First-principles data

SnReO4Cl [Pmn21] | HSE06 | computed band gap: 3.61 eV
AuGa2La [#63] | r2SCAN | bare intraband plasma frequency ħω_p: 3.30 eV | lowest bare plasma energy over all polarisations: 3.05 eV | lowest plasmon energy ħω_pl: 12.61 eV | solar absorptivity of the opaque material: 40 % | daylight transmission at 10 nm thickness: 17 % | hyperbolic bandwidth: 0.00 eV
As4CoPd [#10] | r2SCAN | average volume per atom: 17.1 A^3/atom
Al2CaIr [#63] | r2SCAN | electric field gradient Vzz at Ca: -4.33 ×10²¹ V/m² | electric field gradient asymmetry η at the calcium nucleus: 0.60 | absolute value of eQV_zz/h at the calcium nucleus: 4.27 MHz | highest NQR transition frequency for Ca: 0.880 MHz | electric field gradient Vzz at Al: 3.86 ×10²¹ V/m² | electric field gradient asymmetry η at the aluminum nucleus: 0.06
plutonium trifluoride [#194] | r2SCAN | B0: 132 GPa
CaS5Sn2 [#2] | r2SCAN+rVV10 | electric field gradient Vzz at Ca: 2.10 ×10²¹ V/m² | electric field gradient asymmetry η at the calcium nucleus: 0.42 | absolute value of eQV_zz/h at the calcium nucleus: 2.08 MHz | highest NQR transition frequency for Ca: 0.437 MHz
monoclinic bismuth titanate | r2SCAN | energy spacing of the two uppermost valence bands: 0.00 eV
BaGaGePt2 [#107] | r2SCAN | interband part of Im ε(ω) at a photon energy of 3 eV: 9.8 | interband part of Im ε(ω) at a photon energy of 5 eV: 5.4
Ba2AlSbTe5 [Cmc21] | r2SCAN+rVV10 | density-of-states mass of conduction electrons: 0.65 m_0 | 300 K effective density of conduction-band states NC: 1.3e+19 cm^-3 | energy separation between the two lowest conduction bands: 0.00 eV | hole effective mass mh*: 0.53 m_0 | valence-band density-of-states effective mass: 0.95 m_0 | effective valence band density of states (300 K): 2.3e+19 cm^-3
BSn6Ti10 [#162] | r2SCAN | shear modulus G: 68.1 GPa | E: 171 GPa | Poisson's ratio: 0.26 | theoretical density: 6.52 g/cc | bulk modulus: 116 GPa | universal anisotropy index A^U: 0.42
Rb2LaPuSe4 [P2/m] | r2SCAN+rVV10 | electric field gradient Vzz at La: 4.96 ×10²¹ V/m² | electric field gradient asymmetry η at the lanthanum nucleus: 0.19 | absolute value of eQV_zz/h at the lanthanum nucleus: 24.7 MHz | highest NQR transition frequency for La: 5.28 MHz
ErGa2 [P6/mmm] | r2SCAN | 450 nm reflectance: 43 % | 550 nm reflectance: 48 % | 633 nm reflectance: 53 % | 650 nm reflectance: 54 %
Ni4Cu3Ga2 [P-3m1] | r2SCAN | interband part of Im ε(ω) at a photon energy of 3 eV: 8.5 | interband part of Im ε(ω) at a photon energy of 5 eV: 7.4
Cl6MgNaPu [#163] | r2SCAN+rVV10 | average volume per atom: 25.8 A^3/atom
Ga2O12RuSr6 [#12] | r2SCAN | average volume per atom: 13.6 A^3/atom
YV2Co2 [I4/mmm] | r2SCAN | C11: 234 GPa | C12: 132 GPa | C13: 107 GPa | C33: 183 GPa | C44: 59.3 GPa | C66: 75.2 GPa
Ag2Cs2SnTe4 [#42] | r2SCAN + spin-orbit coupling | r2SCAN band gap with spin-orbit coupling: 0.72 eV
C5H13NO7 [#4] | r2SCAN+rVV10 shifted to the HSE06 gap | direct-transition absorption onset at α = 1 × 10⁴ cm⁻¹: 6.47 eV | computed offset of the absorption onset above the band gap: 0.14 eV | direct-transition absorption onset at α = 10 × 10⁴ cm⁻¹: 7.47 eV | optical absorption coefficient for vertical transitions at a wavelength of 589 nm: 0.00 per μm | η_max of an ideal 0.5 μm thick solar cell (direct transitions only): 0.0 %
NpO5SrZn [#15] | HSE06 | computed lowest direct bandgap: 3.65 eV
Na3S6Sr2U [#12] | r2SCAN+rVV10 shifted to the HSE06 gap | n(0): 2.12 | optical permittivity ε_opt: 4.50 | index of refraction n for 589 nm light: 2.22 | static electronic birefringence: 0.055 | birefringence at 589 nm: 0.064 | constringence: 15
B2CaGa2O7 [#155] | r2SCAN | NN B–O separation: 1.37 Å | NN Ga–O separation: 1.74 Å | NN Ca–O separation: 2.37 Å
AlCr2NaO8 [#12] | r2SCAN | computed band gap: 2.45 eV
C6H5Cl3Se [P-1] | r2SCAN+rVV10 | effective mass of electrons at an angle of 2° to the crystallographic a axis: 0.44 m_0 | me* at 2° from b: 9.2 m_0 | effective electron mass along c*: 33 m_0
CaO19Ti8Zn2 [#1] | r2SCAN | E_hull: 12 meV/atom | crystal binding energy relative to isolated atoms: 6.33 eV atom⁻¹ | theoretical density: 4.37 g/cc
Al2As2Ga2O9 [#55] | r2SCAN | average atomic basin volume of gallium from Bader analysis: 8.5 Å^3 | average atomic basin volume of aluminum from Bader analysis: 3.1 Å^3 | average atomic basin volume of arsenic from Bader analysis: 15.8 Å^3 | average atomic basin volume of oxygen from Bader analysis: 13.3 Å^3
Rh4Ru [#87] | r2SCAN | worst-axis ρ0λ: 4.39 ×10⁻¹⁶ Ω m²
GaMg2Rh4Sn [#123] | r2SCAN | N(EF): 0.19 per eV per atom
Au3Sn2Sb2 [C2/m] | r2SCAN+rVV10 | L* value: 88 | CIE a*: 0.00 | CIE b*: 0.00 | chroma C*: 0.00
Cs2F6TlY [#225] | r2SCAN | average atomic basin volume of cesium from Bader analysis: 38.4 Å^3 | average atomic basin volume of thallium from Bader analysis: 27.6 Å^3 | average atomic basin volume of yttrium from Bader analysis: 12.1 Å^3 | average atomic basin volume of fluorine from Bader analysis: 18.0 Å^3
CaSO4·2H2O gypsum | r2SCAN+rVV10 | formation enthalpy: -1.75 eV atom⁻¹; vs experiment: formation enthalpy = -1.747 eV per atom (at 298 K)
C10H16F6N10O2Si [P-1] | r2SCAN+rVV10 | E_hull: 103 meV/atom | crystal binding energy relative to isolated atoms: 4.74 eV atom⁻¹ | theoretical density: 1.87 g/cc
Au3GaZn [#11] | r2SCAN | N(EF) with SOC: 0.25 per eV per atom